Q: What does SevenNet-0 (machine-learned potential) give for ZrRh5Al4 (space group #123)?
A: The incompressibility is 197 GPa.

Task: estimate the LC-ωPBE result for Mg2Cd3SSe4 (space group #44).
Answer: calculated largest energy gap near the Fermi level 7.244 eV and calculated electronic gap between occupied and empty levels 7.244 eV

Q: What does SCAN+rVV10 give for the (100) face of HfZrSn2S8 (space group #119) (8.3 Å thin film) (remark: doubtful: it includes the strain energy of another functional's geometry)?
A: The surface energy is 0.42 J m-2.

Task: estimate the HSE12 result for the (11-20) face of Hf3N4 (space group #166) (5.1 Å thin film).
Answer: calculated minimum vertical band gap 1.742 eV
In the lab, bulk Hf3N4 (I-43d) shows a band gap of 2.05 eV (soft X-ray absorption and emission spectroscopy).

Task: estimate the HISS result for the (101) face of Ru2CoAl3 (space group #123) (13.9 Å thin film) (remark: doubtful: the cells may be in different spin or electronic states, so their differences needn't come from the stated change).
Answer: workfunction 4.06 eV

Task: estimate the DFT-LDA result for a neutral missing La atom in LaIr2Zn2B (space group #123) (24-site supercell).
Answer: density of states within about 0.4 eV of the Fermi energy 0.357 states/eV per atom

Task: estimate the r²SCAN result for a neutral Ta vacancy (8-fold site) in Ta4Mo3 (space group I4/mmm) (35-atom cell, Mo-rich).
Answer: defect formation energy 4.63 eV

Q: What does SOGGA give for a neutral Ni vacancy (next to 8 Ni and 2 Si) in YNi11Si (space group C2/m) (26-atom cell)?
A: The density of states within about 0.4 eV of the Fermi energy is 1.569 states/eV per atom, the spin polarization ratio near the Fermi energy is -16.03 %, the total spin magnetic moment of the cell is 3.007 Bohr magnetons and the largest on-site spin moment is 0.226 Bohr magnetons.

Task: estimate the HSE result for the (010) surface of Ag7Cu3 (space group Amm2) (7.9 Å film).
Answer: calculated bandgap energy 0.00 eV

Task: estimate the GGA-PBEsol result for the (001) face of Ba2IrO4 (space group #139) (6.6 Å thin film).
Answer: density of states within about 0.2 eV of the Fermi energy 0.518 states/eV per atom

Task: estimate the r²SCAN result for Ti3Ni4Ge2Si2 (space group #71).
Answer: a 3.730 Å, lattice parameter b 6.334 Å, c lattice constant 12.29 Å, mass per unit volume 6.631 g/cc, mean nearest-neighbour distance 2.395 Å and mean interatomic distance between silicon and its 6 nearest neighbouring atoms 2.291 Å

Task: estimate the r²SCAN result for S replacing As (site 2 of 3) in CuSn2As3 (space group #9) (substituted fraction x = 1/18).
Answer: a 7.216 Å, lattice parameter b 12.47 Å, c lattice constant 7.233 Å, average bond length at the dopant site (4 nearest neighbors) 2.581 Å and volume change per atom 0.057 %

Q: What does rev-vdW-DF2 give for the (11-20) surface of RhPd (space group P3m1) (8.1 Å film)?
A: The workfunction is 5.01 eV.

Q: What does HSE06+D3(BJ) give for a two-dimensional (2D) nanosheet of Ta2W2O11 (space group #166) (layer count 2)?
A: The ionisation energy is 10.10 eV.

Task: estimate the r²SCAN result for Na2Ti6O13 (space group #12).
Answer: a 15.10 Å, lattice parameter b 3.727 Å and c lattice constant 9.204 Å

Task: estimate the SevenNet-0 (machine-learned potential) result for Ga replacing In (site 2 of 2) in KInBr3 (space group #147) (substituted fraction x = 1/8).
Answer: energy of substitution 0.06 eV

Task: estimate the PET-OMAD-S (machine-learned potential) result for neutral interstitial La in La2RhBi4 (space group #115) (pure-element reservoirs, 28-atom supercell).
Answer: defect formation energy -0.91 eV

Q: What does HSE give for the (101) face of CoNi4Si10 (space group #87) (9.1 Å thin film)?
A: The calculated bandgap energy is 0.00 eV.

Q: What does r²SCAN give for the (110) face of Ru2Rh2NiAl5 (space group #99) (4.2 Å thin film)?
A: The workfunction is 4.79 eV.

Q: What does GGA-PBEsol give for MgCd3Cu6Ga2 (space group #156)?
A: The density of states within about 0.4 eV of the Fermi energy is 0.203 states/eV per atom and the ΔH_mix relative to Mg2Cu3Ga (P63/mmc) and Cd2Cu3Ga (P63/mmc) is -9.289 meV/atom.

Q: What does DD-RSH-CAM give for InGa5S6 (space group #156)?
A: The calculated largest energy gap near the Fermi level is 2.487 eV and the calculated electronic gap between occupied and empty levels is 2.487 eV.

Task: estimate the r²SCAN result for a neutral missing Sn atom (site 2 of 5) in Sn5Ge4Si (space group #8) (30-site supercell).
Answer: average nearest-neighbor outward relaxation at the defect site -0.428 Å and greatest distance moved by any host atom 0.548 Å

Q: What does GGA-PBEsol give for a neutral Ga vacancy (site 2 of 5) in Ga5N4P (space group R3m) (30-atom cell, from the pure elements)?
A: The defect formation energy is 5.79 eV.

Q: What does DFT-LDA give for Ti2TlC MAX phase?
A: The density of states within about 0.4 eV of the Fermi energy is 0.390 states/eV per atom.

Q: What does GGA-PBEsol give for GdPd2Si3 (space group #191)?
A: The elastic stiffness constant C13 is 90.77 GPa, the elastic stiffness constant C33 is 273.1 GPa, the elastic stiffness constant C44 is 34.70 GPa, the maximum phonon frequency at Γ (simulation cell) is 403.4 cm^-1, the largest on-site spin moment is 6.908 Bohr magnetons and the Poisson's ratio (Voigt–Reuss–Hill average) is 0.367.

Task: estimate the rVV10 result for the (11-20) face of YGaN2 (space group #156) (5.3 Å thin film).
Answer: ionisation energy 3.96 eV

Q: What does HSE give for a neutral missing Sn atom (site 4 of 7) in Sn7Ge9 (space group #8) (tin-rich, 48 atoms/cell) (remark: doubtful: it includes the strain energy of another functional's geometry)?
A: The defect formation energy is 2.76 eV.

Task: estimate the DFT-LDA result for Pd8AuSn6 (space group R-3).
Answer: density of states within about 0.4 eV of the Fermi energy 0.404 states/eV per atom

Q: What does GGA-PBEsol give for the (001) face of PtS2 (space group #227) (5.0 Å thin film)?
A: The workfunction is 5.64 eV.

Task: estimate the rVV10 result for Hf3Ti2Se8Te2 (space group #8).
Answer: formation energy -1.08 eV per atom

Task: estimate the GGA-PBEsol result for the (100) face of Ta2WSi2 (space group #127) (13.1 Å thin film).
Answer: density of states within about 0.2 eV of the Fermi energy 0.425 states/eV per atom

Q: What does r²SCAN give for a neutral missing Ga atom (site 1 of 4) in Ga4AlAsSb4 (space group #44) (pure-element reservoirs, 30-atom supercell)?
A: The defect formation energy is 2.95 eV.